Computed values

MnFeNi2 in I-4m2, tetragonal, +1.5% [100] uniaxial strain, lateral dimensions fixed
functional: PBEsol
remark: not the ground state
magnetic moment: 0.60 μB per atom

CdCo3O4 in Pm-3m, cubic
functional: PBEsol
remark: not the ground state
magnetic moment: 1.11 μB per atom

MgEuGa in Pnma, orthorhombic
functional: PBE+U
magnetic moment: 2.45 μB per atom

FeCoPtNi in Pmmm, orthorhombic, +1.6% equibiaxial strain in (001), other strain components zero
functional: SCAN
magnetic moment: 1.56 μB per atom
expt.: unstrained Fe0.25Co0.25Ni0.25Pt0.25 (alloy, Fm-3m): saturation moment per atom 1.464 μB (magnetization isotherm at 50 K)

TiVO4 in Pc, monoclinic, +2.25% equibiaxial strain in (001), other strain components zero
functional: PBE
magnetic moment: 0.17 μB per atom

Fe in I4/mmm, tetragonal, uniaxially strained by -0.8% along [100]
functional: PBEsol
magnetic moment: 0.00 μB per atom
expt.: Fe (bct, I4/mmm): saturation moment per atom 2.2 μB (40 K, 0.8 nm film on MgO(001), Au capped, polarised neutron reflection)

BaLaFe2O6 in Fm-3m, cubic, uniaxially strained by -3% along [111]
functional: PBEsol
magnetic moment: 0.64 μB per atom

TaVSe5 in P2/m, monoclinic
functional: PBEsol
magnetic moment: 0.09 μB per atom

YCrO3 in R-3c
functional: PBE+U
magnetic moment: 0.00 μB per atom

InVTe4 in P-6m2, hexagonal, opposite spins on successive (0001) layers
functional: PBE+D3(BJ)
magnetic moment: 0.00 μB per atom

SbVSe4 in P-6m2, +1% biaxial strain in the (0001) plane
functional: LDA
magnetic moment: 0.14 μB per atom

Cr4Mn4Ge7 in I4/mmm, tetragonal
functional: PBE
magnetic moment: 1.16 μB per atom

β-Fe2PO5 in I41/amd, at 5 GPa
functional: LDA
magnetic moment: 0.00 μB per atom

Fe2SSe in P21/m, -2% uniaxial strain along [100]
functional: PBE
magnetic moment: 0.01 μB per atom

NdTe in Fm-3m, cubic
functional: r2SCAN
magnetic moment: 1.83 μB per atom

L12 Pt3Fe
functional: WC
remark: not the ground state
magnetic moment: 1.08 μB per atom
expt.: Fe0.25Pt0.75 (alloy, Fm-3m): saturation moment per atom 0.94 μB (4.2 K, magnetization)